Simulation summary

* L21 NbCo₂Al, +1.6% isotropic strain within the (001) plane: WC calculated band gap 0.00 eV
* trigonal CsMgBiBr₆ [P312, No. 149]: r²SCAN0 calculated band gap 5.34 eV
* monoclinic SrGeNb₂O₈ [C2/m, No. 12], ε_biax = -3% in the (001) plane, all other strains zero: SOGGA11-X calculated band gap 7.81 eV
* orthorhombic AlBNAs [Pmm2, No. 25], in the unit cell of AlBNP: r2SCAN meta-GGA calculated band gap 0.00 eV
* trigonal CaSr₂Sb₂ [P-3m1, No. 164]: evGW@r²SCAN calculated band gap 1.36 eV
* trigonal ZnIr₂Sn₂ [P-3m1, No. 164], in the unit cell of MgIr₂Sn₂: vdW-DF-cx calculated band gap 0.00 eV
* trigonal Cd₃HgS₂Te₂ [P3m1, No. 156], uniaxial strain ∥ [0001]: +2%: HSEsol calculated band gap 0.35 eV
* tetragonal GaAl₂N₃ [P4/nmm, No. 129], at a pressure of 10 GPa: DD-r²SCANH calculated band gap 4.66 eV; vs expt.: GaAl2N3 (alloy, P63mc): band gap = 4.87 eV (film, optical transmittance and reflectance)
* monoclinic Ga₂Ge [C2/m, No. 12]: HSE06 hybrid DFT calculated band gap 0.00 eV
* monoclinic Li₅AlO₄ [P2/m, No. 10]: DFT-LDA calculated band gap 5.19 eV
* GaAlN2 [Pmn21]: DFT-LDA calculated band gap 3.08 eV
* orthorhombic Sr₂IrCuN₂ [Pmmm, No. 47], in the unit cell of Ca₂IrCuN₂: HSE06 hybrid DFT calculated band gap 0.00 eV
* KCuS [Cmcm]: HSE06 hybrid DFT calculated band gap 1.62 eV
* monoclinic CoZnSi [P2₁/m, No. 11], in the unit cell of CoAlSi: HSE06 hybrid DFT calculated band gap 0.00 eV
* orthorhombic GaAlAsSb [Pmm2, No. 25], at a pressure of 1.5 GPa: DFT-LDA calculated band gap 0.19 eV
* Sn2GeSi5 [Cmm2]: HSE06 hybrid DFT calculated band gap 0.74 eV
* L12 TiAl3 [Pm-3m], +1% biaxial strain in the (001) plane, other dimensions held: HSE03 calculated band gap 0.00 eV; vs expt.: unstrained TiAl3 (phase not stated): band gap = 0 eV (metallic, no gap)
* trigonal Al₃BN₃P [P3m1, No. 156], in the unit cell of Ga₃BN₃P: HSE06 hybrid DFT calculated band gap 2.03 eV
* triclinic TiZr₂Se₃S₃ [P1, No. 1], in the unit cell of HfZr₂Se₃S₃: r²SCAN+D3(BJ) calculated band gap 0.64 eV
* Mg2HgZn2Te5 [I-4m2], at 1.5 GPa: DFT-LDA calculated band gap 1.06 eV
* Li4RaSb2 [R-3m], +1% biaxial strain in the (0001) plane: HSE06 hybrid DFT calculated band gap 1.08 eV
* monoclinic InAl₄GaN₆ [Cm, No. 8]: HSE06 hybrid DFT calculated band gap 4.08 eV
* MgZn3O4 [R-3m], at 2 GPa: N12-SX calculated band gap 3.44 eV; vs expt.: MgZn3O4 (alloy, P63mc): band gap = 3.83 eV (film, optical absorption)
* MnP-type NiSi [Pnma, No. 62], ε_biax = +4.5% in the (001) plane, all other strains zero: optB86b-vdW calculated band gap 0.00 eV; vs expt.: unstrained NiSi (Pnma): band gap = 0 eV (a metal, no gap)